Calculated properties

We ran TASK on Mg4SeTe3 (space group Pm) and found that its calculated smallest direct gap is 4.342 eV.
We ran TASK on KNa₂TlBrCl₃ (space group Pm) ((001) plane strained biaxially by -3%) and found that its calculated smallest direct gap is 5.515 eV.
When In5N2P2As (space group Imm2) is calculated with HSE06, the calculated smallest direct gap is 0.295 eV.
When ordered In₀.₂Al₀.₈N (space group Imm2) is calculated with AK13, the calculated smallest direct gap is 2.926 eV. Experiment gives In0.2Al0.8N (alloy, P63mc) a band gap of 4.44 eV (film, in the basal plane, 300 K, spectroscopic ellipsometry).
We ran DD-RSH-CAM on K₂LuGaO₄ (space group P2/m) (using the K₂LuInO₄ cell parameters) and found that its calculated smallest direct gap is 5.327 eV.
We ran SOGGA11 on Ti₄Ni₄In₂BiSb (space group I4̄) ((001) in-plane biaxial strain of -1.5%, no out-of-plane cell relaxation) and found that its calculated smallest direct gap is 0.377 eV.
We ran DD-RSH-CAM on HgTlAlSeTe₃ (space group P1) and found that its calculated smallest direct gap is 1.246 eV.
When Ca₂AsH (space group P3̄m1) is calculated with B3PW91, the calculated smallest direct gap is 2.098 eV.
When SrPbCd₂O₂S₂ (space group P3m1) (using the SrPbZn₂O₂S₂ cell parameters) is calculated with rVV10, the calculated smallest direct gap is 2.006 eV.
When Al2BAs3 (space group P3m1) (-0.5% uniaxial strain along [0001]) is calculated with GGA-PBEsol, the calculated smallest direct gap is 0.388 eV.
When CsRbSrTe₂O₈ (space group R3m) is calculated with HSE06, the calculated smallest direct gap is 4.665 eV.
We ran r²SCAN on NaBaAgSnS₄ (space group I4̄) (at a pressure of 2 GPa) and found that its calculated smallest direct gap is 2.151 eV.
When HfZr₂SiC₄ (space group P3m1) is calculated with HSE06, the calculated smallest direct gap is 1.716 eV.
When baddeleyite-type hafnium(IV) oxide (sheared by +3% between the [100] and [010] axes) is calculated with HSE06, the calculated smallest direct gap is 5.762 eV. Experiment gives unstrained HfO2 (monoclinic, P21/c) a smallest direct gap of 5.61 eV (powder, 300 K, diffuse reflectance).
We ran DSH on barium zirconium oxide (space group I4/mcm) ((001) plane strained biaxially by +1.5%) and found that its calculated smallest direct gap is 5.841 eV. Measurements on unstrained BaZrO3 (cubic perovskite, Pm-3m) find a smallest direct gap of 4.89 eV (UV-visible transmittance).
We ran r²SCAN+D3(BJ) on ordered Sn₀.₅Ge₀.₅O₂ (space group Cmmm) ((001) plane strained biaxially by +3%) and found that its calculated smallest direct gap is 1.442 eV.
When Cd2ZnSe3 (space group P3m1) is calculated with HSE06, the calculated smallest direct gap is 1.623 eV. When Cd2ZnSe3 (alloy, P63mc) is measured, the band gap is 1.99 eV (295 K, photoluminescence).
When In₃Al₃NP₅ (space group P3m1) is calculated with r²SCANh, the calculated smallest direct gap is 0.378 eV.
When YNbSe₄ (space group I4₁/a) is calculated with r²SCAN+D3(BJ)-ATM, the calculated smallest direct gap is 0.698 eV.
We ran HSE06 on KPS (space group P2₁/m) and found that its calculated smallest direct gap is 1.195 eV and its directionally averaged hole effective mass (harmonic mean) is 0.561 m0.
We ran rMGGAC on K₂MgCdAs₂ (space group P4̄m2) and found that its calculated smallest direct gap is 1.743 eV.
We ran GW (G0W0@r²SCAN) on Ag2ZnGeSe2Te2 (space group C2) and found that its calculated smallest direct gap is 0.341 eV.
We ran HSE06 on dilithium peroxide (space group P6̄2m) (at a pressure of 9 GPa) and found that its calculated smallest direct gap is 5.197 eV. Measurements on LiO (P63/mmc) at ambient pressure find an optical gap of 3.0 eV (powder, 295 K, UV/Vis diffuse reflectance).
When In2Al3As4Sb (space group R3m) is calculated with GGA-PBEsol, the calculated smallest direct gap is 0.270 eV.
We ran HSE06 on K₂NaLiZn₂Se₄ (space group C222) (using the K₂NaLiZn₂Te₄ cell parameters) and found that its calculated smallest direct gap is 2.112 eV.
We ran DD-RSH-CAM on BaSe (space group R3m) (on the lattice of BaTe) and found that its calculated smallest direct gap is 3.434 eV. As measured, unstrained BaSe (NaCl structure, Fm-3m) has a smallest direct gap of 3.66 eV (2 K, at X).
When BaAcGaO₄ (space group I4mm) is calculated with r²SCAN+D3(BJ), the calculated smallest direct gap is 3.639 eV.
We ran ωB97X on Mg2CdZn3Te6 (space group P3m1) (+0.8% biaxial strain in the (0001) plane) and found that its calculated smallest direct gap is 6.161 eV.
We ran rVV10 on H₂InF₅ (space group P1) and found that its calculated smallest direct gap is 4.295 eV.
We ran r²SCAN on caesium hexabromoniobate(V) (space group R3̄m) and found that its calculated smallest direct gap is 1.669 eV.
When CuNbO3 (space group C2/m) (+1% biaxial strain in the (001) plane) is calculated with GW (G0W0@r²SCAN), the calculated smallest direct gap is 2.379 eV. Measurements on unstrained CuNbO3 (C2/m) find a smallest direct gap of 2.09 eV (powder, diffuse reflectance).
We ran HSE06 on baddeleyite-type NbNO and found that its calculated smallest direct gap is 2.889 eV. In experiments on NbNO (P21/c), the optical gap is 2.1 eV (at an unstated temperature, on a film).